{"compound": "zirconium tantalum oxide ZrTa₂O₆", "space_group": "P2₁/c", "method": "hybrid DFT (HSE06)", "atomic volume [Å³/atom]": 12.1}
{"compound": "thallium indium arsenide TlInAs₂", "space_group": "Cmmm", "method": "r2SCAN+rVV10", "atomic volume [Å³/atom]": 30.8}
{"compound": "strontium tin tungsten oxide Sr₄Sn₅W₂O₁₂", "space_group": "R3̄", "system": "spin polarisation off", "method": "DFT (r2SCAN)", "enthalpy of formation [eV atom⁻¹]": -2.16}
{"compound": "ScAg2Sn", "space_group": "P3m1", "method": "DFT (r2SCAN)", "theoretical bandgap energy [eV]": 0.00}
{"compound": "CrTiSe2", "space_group": "P-3m1", "method": "DFT (r2SCAN)", "atomic volume [Å³/atom]": 18.7}
{"compound": "thorium telluride ThTe₂", "space_group": "P6̄2m", "method": "r2SCAN+rVV10", "enthalpy of formation [eV atom⁻¹]": -1.42}
{"compound": "Rh2As", "space_group": "P4/nmm", "method": "DFT (r2SCAN)", "theoretical bandgap energy [eV]": 0.00}
{"compound": "YZrO2N", "space_group": "P63cm", "method": "diffusion Monte Carlo on cohesion (with LDA's fixed nodes)", "DMC atomization energy per atom [eV atom⁻¹]": 7.33}
{"compound": "cobalt tantalum oxide CoTa₂O₇", "space_group": "I4̄m2", "system": "double counting: following, bands: r2scan, kelvin: 600", "method": "r2SCAN+DMFT at 600 K, paramagnetic", "paramagnetic DMFT band gap [eV]": 0.0, "local magnetic moment at long times in dynamical mean-field theory [Bohr magnetons]": 0.83, "instantaneous local moment (DFT+DMFT) [Bohr magnetons]": 1.53}
{"compound": "strontium scandium rhodium sulfide SrScRhS₄", "space_group": "P2₁/m", "method": "DFT (r2SCAN)", "crystallographic density D_x [g/cm^3]": 3.82, "ΔE vs. competing phases [meV per atom]": 39, "E_coh per atom [eV atom⁻¹]": 4.99}
{"compound": "TaMn₂Fe₆ intermetallic", "space_group": "Cmc2₁", "system": "(111) surface plane", "method": "DFT (r2SCAN)", "surface energy per unit area [J/m2]": 2.33}
{"compound": "Y2TiO5", "space_group": "P21/c", "method": "DFT (r2SCAN)", "enthalpy of formation [eV atom⁻¹]": -3.69}
{"compound": "GeWO₅", "space_group": "Ima2", "method": "r2SCAN+rVV10", "enthalpy of formation [eV atom⁻¹]": -2.08}
{"compound": "orthorhombic CoSe₂", "space_group": "Pnnm", "expt.": "CoSe2 (Pa-3): volume 16.76 Å³/atom (diffraction)", "method": "r2SCAN+rVV10", "atomic volume [Å³/atom]": 17.2}
{"compound": "molybdenum iron carbide Mo₁₂Fe₁₂C₅", "space_group": "F4̄3m", "method": "DFT (PBEsol)", "enthalpy of formation [eV atom⁻¹]": -0.06}
{"compound": "sodium manganese scandium oxide Na₂MnSc₂O₅", "space_group": "P3m1", "method": "DFT (r2SCAN)", "theoretical minimum direct energy gap [eV]": 2.37}
{"compound": "Nb7WMn4Ge2", "space_group": "Pmm2", "method": "DFT (r2SCAN)", "enthalpy of formation [eV atom⁻¹]": -0.19}
{"compound": "HfNbMn₃Ga intermetallic", "space_group": "P6₃mc", "system": "(112̄1) surface plane", "method": "DFT (r2SCAN)", "surface energy per unit area [J/m2]": 2.17}
{"compound": "lead sulfide PbS", "space_group": "P6₃/mmc", "method": "G0W0 from HSE06 with spin-orbit coupling", "E_inv (G0W0, negative for inverted bands) [eV]": 0.14, "energy margin of the topological classification (G0W0) [eV]": 0.14, "lasting inversion energy from one-shot GW [eV]": 0.14}
{"compound": "MgNaPS₄", "space_group": "I4̄", "method": "r2SCAN+rVV10", "atomic volume [Å³/atom]": 25.2}
{"compound": "cesium silver copper fluoride CsAgCuF₅", "space_group": "C2/c", "method": "r2SCAN+U+rVV10", "crystallographic density D_x [g/cm^3]": 5.16, "ΔE vs. competing phases [meV per atom]": 35}
{"compound": "HgReO3", "space_group": "P21/m", "method": "r2SCAN+rVV10", "theoretical bandgap energy [eV]": 0.00}
{"compound": "Ni₃AlSn intermetallic", "space_group": "Pm", "method": "DFT (r2SCAN)", "net spin moment [μB/atom]": 0.00}
{"compound": "Ru₄GeAs₃", "space_group": "R3", "method": "DFT (r2SCAN)", "enthalpy of formation [eV atom⁻¹]": -0.15}
{"compound": "alpha-MnAs", "expt.": "ordered moment 3.5 μB (NiAs type, powder, for Mn, 130 K, magnetic form factor extrapolated to zero scattering vector, neutron diffraction), saturation magnetisation 0.842 T (298 K)", "method": "DFT (r2SCAN)", "highest magnetic moment on any atom [Bohr magnetons]": 3.73, "magnetisation μ_0M [T]": 1.23, "magnitude of the spin polarization at the Fermi level [%]": 8, "ferromagnetic stabilization energy relative to the lowest competing magnetic order [meV per magnetic atom]": 74}
{"compound": "Cu₆In intermetallic", "space_group": "P3̄m1", "method": "DFT (r2SCAN)", "atomic volume [Å³/atom]": 13.3}
{"compound": "Bi₂CaSiO₆", "space_group": "P2₁2₁2₁", "method": "r2SCAN+rVV10", "atomic volume [Å³/atom]": 14.2}
{"compound": "copper nickel oxide CuNi₃O₄", "space_group": "Cmmm", "method": "r2SCAN+U", "theoretical minimum direct energy gap [eV]": 0.92}
{"compound": "cobalt palladium titanium oxide CoPdTiO₆", "space_group": "P312", "method": "r2SCAN+U", "net spin moment [μB/atom]": 0.00}
{"compound": "lanthanum molybdenum oxide La₅Mo₂O₁₂", "space_group": "C2", "method": "r2SCAN+U", "atomic volume [Å³/atom]": 15.5}
{"compound": "Cu₂TiO₆Se", "space_group": "C2/c", "method": "r2SCAN+rVV10", "atomic volume [Å³/atom]": 12.3}
{"compound": "Mo₂SiO₇", "space_group": "P2", "method": "r2SCAN+rVV10", "atomic volume [Å³/atom]": 12.4}